Computed values

| Compound | Space group | System | experiment | Method | Result |
|---|---|---|---|---|---|
| Pb2SnHgS4 | P2/m, monoclinic | - | - | MS1 | mean density of states in a window of roughly ±0.2 eV centred on E_F 0.098 states/eV per atom |
| Ag2MoBr6 | R-3, rhombohedral | +0.5% uniaxial deformation along [11-20] | - | rev-vdW-DF2 | mean density of states in a window of roughly ±0.2 eV centred on E_F 0.521 states/eV per atom; spin polarization near the Fermi level 99.87 %; largest atomic spin magnetic moment 1.775 μB; strain energy 0.041 meV/atom; uniaxial tensile stress (negative in compression) 0.129 GPa |
| Au2PdSn4 | R-3m, rhombohedral | - | - | r2SCAN | V/N 23.0 Å3/atom |
| FeNiCu2 | P4mm, tetragonal | - | - | optPBE-vdW | V/N 11.8 Å3/atom |
| Au3TaS3Te | R3m, rhombohedral | - | - | M08-HX | computed E_g 3.70 eV |
| CaYLi2In2 | P-3m1, trigonal | - | - | LDA | mean density of states in a window of roughly ±0.2 eV centred on E_F 0.692 states/eV per atom |
| InGa2TeSe2 | P3m1, trigonal | - | - | PET-OMAD-S+D3(BJ) (machine-learned potential) | elastic stiffness coefficient c44 14.65 GPa; Voigt-Reuss-Hill Poisson ratio ν_VRH 0.266 |
| WN | I4_1md, tetragonal | - | WN (P-6m2): volume = 10.23 Å³/atom (diffraction) | r2SCAN | V/N 10.2 Å3/atom |
| Ru3CuAl4 | Pmmm, orthorhombic | - | - | PBEsol | ΔE_f -0.60 eV atom⁻¹ |
| Sr2Pt4Si3 | I-4m2, tetragonal | - | - | PBEsol | mean density of states in a window of roughly ±0.2 eV centred on E_F 0.564 states/eV per atom |
| La2SSe2 | C2/m, monoclinic | - | - | HSE06 | computed smallest valence-to-conduction band gap at the same k-point 2.749 eV |
| Ca2TaCo4Si3 | P-4m2, tetragonal | in the Ca2TaIr4Si3 lattice | - | MS-B86bl | computed E_g 0.00 eV |